DFT results

SnSc2Se4 (R-3m); LDA; ΔEf: -1.35 eV per atom
ScSi2 (Fm-3m); HSE (remark: doubtful: it includes the strain energy of another functional's geometry); relative total energy (Cmcm phase taken as zero): 696.5 meV/atom
Mg6SSe4Te (P3m1); LDA; directionally averaged hole effective mass (harmonic mean): 0.492 m_e
CaAgSn2 (P4/nmm), on the lattice of CaAgBi2; GGA-PBEsol; mean nearest-neighbor separation: 3.079 Å; mean radius of the first coordination shell around the tin site: 3.371 Å
Cr2B3 (Cmcm), +1% uniaxial strain along [010]; r²SCAN; cell length a: 2.906 Å; b lattice parameter: 18.29 Å; lattice parameter c: 2.930 Å; calculated density: 5.818 g cm⁻³; mean nearest-neighbor separation: 1.911 Å; shortest B nearest-neighbour distance: 1.704 Å; vs expt.: Cr2B3 (Cmcm): a = 3.026, b = 18.115, c = 2.954 Å (diffraction, on the paper's own axes); unstrained Cr2B3 (orthorhombic, Cmcm): density 5.6 g/cm³
BaBiO3 (Fm-3m); GGA-PBEsol; average volume per atom: 16.5 Å3/atom; vs expt.: BaBiO3 (C2/m): volume 16.42 Å³/atom (diffraction)
Pt5Se6Te4 (P-3m1); rVV10; ΔEf: -0.33 eV per atom
C20H20F6O4PS12 (P-1), -0.75% uniaxial strain along [010]; r2SCAN+D3(BJ); average volume per atom: 11.7 Å3/atom; vs expt.: unstrained C20H20F6O4PS12 (P-1): volume 12.20 Å³/atom (293 K, diffraction)
TiTa2CrN4 (R3m); LDA; net spin moment: 0.23 μB/atom
MnCu2Ga (P4/mmm); rSCAN (remark: not the ground state); average DOS within approximately ±0.2 eV of the Fermi level: 0.509 states/eV per atom; Fermi velocity averaged over the Fermi surface: 6.041 10⁵ m/s; spin polarization near the Fermi level: -37.84 %; max. atomic spin moment ms: 3.764 Bohr magnetons
Nb6WSi (Pm-3); r2SCAN+rVV10; ΔEf: -0.22 eV per atom
C30H16N9 (P-1), at 2 GPa; HSE06+D3(BJ) (remark: doubtful: the run may have ended in a false, metastable or unconverged electronic or spin state); net spin moment: 0.01 μB/atom
CH3Cl3Sn (Pnma), at 1 GPa; rVV10; computed minimum direct energy gap: 3.174 eV
FeCo2Ni (I-4m2), -0.8% biaxial strain in the (001) plane; GGA-PBEsol; perpendicular strain ε⊥ along the (001) normal: 0.970 %
gamma-TiAl (P4/mmm), -0.5% uniaxial strain along [001]; SCAN+rVV10; average DOS within approximately ±0.2 eV of the Fermi level: 0.762 states/eV per atom; Fermi velocity averaged over the Fermi surface: 4.158 10⁵ m/s; strain energy per atom: 0.212 meV/atom; stress along the uniaxial loading direction (positive for tension): -0.874 GPa
Ba4RhP (C2/m); v2-sregTM; average DOS within approximately ±0.2 eV of the Fermi level: 0.715 states/eV per atom
Ru2Al3 (I4/mmm), -0.75% uniaxial strain along [100]; r2SCAN-L; strain energy per atom: 0.735 meV/atom; stress along the uniaxial loading direction (positive for tension): -2.059 GPa
NaBaLaBr6 (P3); HSE; average volume per atom: 30.9 Å3/atom
ilmenite CdSnO3 (R-3), +1.2% uniaxial strain along [1-100]; GGA-PBEsol; CBM effective mass: 0.16 m_e
C2H9N4Se4P (Cc); rVV10; CBM effective mass: 1.28 m_e
AgAl3 (P63/mmc); LDA; average volume per atom: 17.4 Å3/atom
SiTe2 (Pa-3), -0.8% uniaxial strain along [111]; optB86b-vdW; computed band gap: 0.00 eV
Cu8SnGe (P422), +0.5% uniaxial strain along [110]; PET-OMat-S (machine-learned potential); average volume per atom: 14.5 Å3/atom
BaZn2Si (R3m); r²SCAN; cell length a: 4.247 Å; lattice parameter c: 18.32 Å; calculated density: 5.156 g cm⁻³; mean nearest-neighbor separation: 2.750 Å; minimum distance from Zn to any other atom: 2.517 Å